[DFT-r2SCAN] titanium orthosilicate in #12, +1.5% [010] uniaxial strain: me* = 1.33 m_e
[DFT-PBE] SnZnSe2 in #166: heat of formation = -0.4 eV atom⁻¹
[SevenNet-0 (machine-learned potential)] RhPtO4 in #47, -1.2% (001) biaxial strain: total energy per atom referenced to zero strain = 5.512 meV atom⁻¹, mean biaxial stress (tension positive) = -6.692 GPa
[HSE06@PBE] ordered Sn0.5Ge0.25Si0.25O2 in #65, -0.75% [010] uniaxial strain: theoretical minimum direct band gap = 3.329 eV
[BLYP] Zr7V in #187: net spin moment = 0.2 μB/atom
[RPBE] MoZrN2 in #123: V/N = 11 Å³/atom
[DFT-r2SCAN] TaZr2NbSi4 in Pmmm (remark: doubtful: it includes the strain energy of another functional's geometry): heat of formation = -0.4 eV atom⁻¹
[PET-MAD-S 1.6+D3(BJ) (machine-learned potential)] GeSi2O6 in C222, +2% uniaxial strain along [010]: V/N = 15 Å³/atom
[DFT-PBE] Co in Fm-3m: V/N = 11 Å³/atom [lab value: volume 11.13 Å³/atom (291 K, diffraction)]
[LAK] TaMoCN in R3m: heat of formation = -0.5 eV atom⁻¹
[DFT (LDA)] Ta3AlC2 in P63/mmc, +1.5% uniaxial strain along [0001]: N(E) within ~0.4 eV of EF = 0.186 states/eV per atom, total energy per atom referenced to zero strain = 2.963 meV atom⁻¹, uniaxial stress (tension positive) = 4.976 GPa
[vdW-DF-cx] ordered GaAs0.625Sb0.375 in #8: heat of formation = -0.2 eV atom⁻¹
[DFT-PBEsol] rock-salt lanthanum nitride, +2.4% [001] uniaxial strain: total energy per atom referenced to zero strain = 5.017 meV atom⁻¹, uniaxial stress (tension positive) = 3.894 GPa
[PET-OMAD-S (machine-learned potential)] TaSi3C4 in #156: V/N = 11 Å³/atom
[RPBE+D3] ordered InSb0.25As0.75 in #156: heat of formation = -0.2 eV atom⁻¹
[PBE+U] Ba3Al2HfO8 in #8: me* = 0.53 m_e
[HSE06@PBE] Pb2SbTaO6 in #38: theoretical minimum direct band gap = 1.680 eV
[PBE+D3] AlGaAs2 in P4/mmm: V/N = 19 Å³/atom
[DFT-PBE] Si3P4 in #176, under 0.5 GPa: unit-cell edge length a = 9.762 Å, unit-cell edge length c = 3.670 Å, volumetric mass density = 2.283 g/cm3, mean nearest-neighbor separation = 2.250 Å, distance from silicon to the closest atom in its first coordination shell = 2.246 Å, distance from Si to its farthest first-shell neighbor = 2.258 Å
[PET-OMat-S (machine-learned potential)] Mg6STe5 in #8: V/N = 32 Å³/atom
[PBE+D3(BJ)] delta-gallium(II) selenide in #186, -2.4% (0001) biaxial strain (remark: without LO-TO splitting): maximum zone-center phonon frequency (no LO-TO splitting) = 312 cm-1 [lab value: unstrained GaSe (hexagonal layered, epsilon or beta polytype, P-6m2): highest zone-centre phonon 308.5 cm⁻¹ (single crystal, Raman scattering)]
[MACE-MPA-0 (machine-learned potential)] TiVO4 in #65, -2.4% (100) biaxial strain: V/N = 10 Å³/atom
[PBE+U] Gd12Co6Pb in #204: highest spin moment of any atom = 7.000 μ_B
[MACE-MPA-0 (machine-learned potential)] Hf4VC5 in I4/mmm: bulk elastic modulus = 267 GPa
[DFT (LDA)] Zn2NBr, sheet, -2% biaxial strain in its plane: total energy per atom referenced to zero strain = 10.15 meV atom⁻¹, avg. in-plane σ2D (tension > 0) = -3.333 N/m
[DFT-r2SCAN] HfO2 in Pbcn, at 6 GPa: V/N = 12 Å³/atom [lab value: HfO2 (P21/c) at ambient pressure: volume 11.53 Å³/atom (diffraction)]
[DFT (LDA)] mercury(II) phosphide in #224: N(E) within ~0.2 eV of EF = 0.431 states/eV per atom
[MACE-MPA-0 (machine-learned potential)] thiospinel FeCo2S4: V/N = 14 Å³/atom
[PBE+U] orthorhombic CaVO3 in Pnma: V/N = 11 Å³/atom
[HSE06+D3(BJ)] ordered Ge0.5Sn0.5S2, ultrathin sheet: theoretical minimum direct band gap = 2.017 eV
[MACE-MPA-0 (machine-learned potential)] MoMnZnAl9 in P-6m2 (remark: without LO-TO splitting): maximum zone-center phonon frequency (no LO-TO splitting) = 302 cm-1
[DFT (LDA)] potassium iodide, ultrathin sheet, using the TlI cell parameters (remark: without LO-TO splitting): maximum zone-center phonon frequency (no LO-TO splitting) = 130 cm-1